DFT results

crystal; space group; system; functional; remark; result; experimental value
tetragonal palladium silver telluride Pd5Ag2Te; I4mm, tetragonal; uniaxial strain ∥ [001]: -1.2%; rSCAN; -; DOS within ~0.2 eV of E_F 0.406 states/eV per atom; -
monoclinic Ti2WAl2 intermetallic; C2/m, monoclinic; under 5 GPa pressure; BEEF-vdW; -; average volume per atom 15.6 Å^3/atom; -
cubic NbCu3 intermetallic; Pm-3m, cubic; with the lattice vectors of NbRu3; DFT (LDA); doubtful; "DOS within ~0.2 eV of E_F 1.853 states/eV per atom; largest local spin magnetic moment μ_spin 0.000 μ_B"; -
orthorhombic V2Pt3 intermetallic; Immm, orthorhombic; under 1.5 GPa pressure; DFT (r2SCAN); -; "maximum distance from Pt to its first-shell neighbors 2.792 Å; relative volume variation -0.569 %"; -
hexagonal manganese aluminum silicide MnAl6Si2; P-62m, hexagonal; -; hybrid DFT (HSE06); -; calculated electronic band gap 0.00 eV; -
tetragonal strontium hafnium sulfide SrHfS3; I4/mcm, tetragonal; -; DFT (r2SCAN); -; calculated electronic band gap 1.59 eV; -
orthorhombic cadmium mercury zinc selenide Cd2HgZnSe4; Imm2, orthorhombic; -; PET-OMat-S (machine-learned potential); -; average volume per atom 28.5 Å^3/atom; -
tetragonal neptunium bromide NpBr4; I41/amd, tetragonal; -; DFT (PBEsol); -; "crystallographic density D_x 6.214 g cm⁻³; average distance from each atom to its closest neighbor 2.771 Å; unit cell dimension a 8.672 Å; c-axis lattice parameter 7.912 Å; mean Br-site bond distance (CN = 4) 3.075 Å"; -
GeSi3O8; Cmmm; -; hybrid DFT (HSE06); -; calculated electronic band gap 5.99 eV; -
tetragonal Zr2CdAl intermetallic; P4/mmm, tetragonal; -; DFT (LDA); -; formation energy per atom -0.37 eV per atom; -
monoclinic Bi2Ni2Pd2Zr3As2; Pm, monoclinic; -; PET-OMat-S (machine-learned potential); -; "modulus of rigidity (Hill average) 36.67 GPa; E_VRH 98.25 GPa; ν (Hill average) 0.340; polycrystalline longitudinal elastic wave velocity v_l 4.074 km/s; aggregate shear-wave velocity V_S 2.007 km/s; elastic Debye temperature θ_D 249.6 K"; -
trigonal Ca2H3Br; P-3m1, trigonal; uniaxial strain ∥ [0001]: +1.6%, transverse dimensions constant; DFT (LDA); -; "elastic strain energy 0.690 meV per atom; uniaxial stress (tension positive) 1.510 GPa"; -
hexagonal Sc5Ni intermetallic; P63/mmc, hexagonal; -; MACE-MPA-0 (machine-learned potential); without LO-TO splitting; ω_max(Γ) 236 1/cm; -
tetragonal mercury fluoride HgF; I4/mmm, tetragonal; -; optPBE-vdW; -; average volume per atom 19.8 Å^3/atom; volume = 18.25 Å³/atom (diffraction)
rhombohedral As2S2Se; R-3m, rhombohedral; biaxial ε_∥ = +1.5%, (0001) plane; PET-MAD-S 1.6+D3(BJ) (machine-learned potential); -; average volume per atom 21.4 Å^3/atom; -
SrMoS4; I41/amd; -; DFT (r2SCAN); -; hole effective mass m_h* harmonically averaged over directions 2.084 m_e; -
tetragonal Ta5WMn4 intermetallic; P4/mmm, tetragonal; -; DFT (PBEsol); -; DOS within ~0.2 eV of E_F 0.510 states/eV per atom; -
trigonal SnAg2STe2; P3m1, trigonal; -; MACE-MPA-0 (machine-learned potential); -; lowest optical-branch frequency at the BZ center (negative for an imaginary mode) 14.53 1/cm; -
rhombohedral hafnium platinum selenide Hf2PtSe6; R-3, rhombohedral; -; rev-vdW-DF2; -; "C33 33.18 GPa; C44 10.01 GPa; ν (Hill average) 0.275"; -
tetragonal ytterbium palladium gold antimonide Yb2PdAuSb2; P-4m2, tetragonal; -; SevenNet-l3i5 (machine-learned potential); -; formation energy per atom -0.88 eV per atom; -
trigonal Ga2InTeSe2; P3m1, trigonal; under 0.5 GPa pressure; MVS; -; calculated electronic band gap 1.34 eV; -
monoclinic Y6Sb5S; C2/m, monoclinic; -; PET-MAD-S 1.6 (machine-learned potential); -; "modulus of rigidity (Hill average) 37.74 GPa; E_VRH 93.98 GPa; ν (Hill average) 0.245; polycrystalline longitudinal elastic wave velocity v_l 4.419 km/s; aggregate shear-wave velocity V_S 2.568 km/s; elastic Debye temperature θ_D 278.1 K"; -
Ir3Co13; Cmm2; -; DFT (r2SCAN); -; magnetic moment 1.54 μB per atom; -
VSi3C4; R3m; -; DFT (r2SCAN); -; "DOS within ~0.2 eV of E_F 0.146 states/eV per atom; spin polarization near the Fermi level 60.33 %; largest local spin magnetic moment μ_spin 0.897 μ_B"; -
SiMnSe4; C2/m; +1% biaxial strain in the (100) plane, other dimensions held; HSE12s; -; magnetic moment 0.50 μB per atom; -
rhombohedral hafnium vanadium carbide HfV4C5; R-3m, rhombohedral; -; DFT (PBEsol); -; DOS within ~0.2 eV of E_F 0.364 states/eV per atom; -
SnSTe; P3m1; -; HSE03+SOC; -; calculated electronic band gap 0.00 eV; -
monoclinic Pb6S5Se; C2/m, monoclinic; uniaxial strain ∥ [100]: +1.6%; hybrid DFT (HSE06); -; "calculated minimum direct band gap 0.883 eV; elastic strain energy 1.343 meV per atom; uniaxial stress (tension positive) 1.046 GPa"; -
tetragonal Mg2GeO4; I-42d, tetragonal; -; rigid-ion Morse (force field); -; bulk elastic modulus 104 GPa; Mg2GeO4 (phase not stated): bulk modulus = 179 GPa
rhombohedral barium bismuth scandium oxide BaBi2Sc2O7; R32, rhombohedral; -; DFT (PBEsol); -; electron effective mass m* 1.54 m_e; -
chalcopyrite GaAgTe2; -; biaxial ε_∥ = +1.5%, (001) plane; hybrid DFT (HSE06); -; strain along the (001) plane normal -1.934 %; -
Pd3CuO; Pm-3m; -; WC; -; average volume per atom 13.6 Å^3/atom; -